SmMgPt (P-62m): calculated and measured properties

Volume: calculated: DFT-r2SCAN 21.95 Å³/atom; DFT-PBE 22.31 Å³/atom | experiment: 21.82 Å³/atom (diffraction)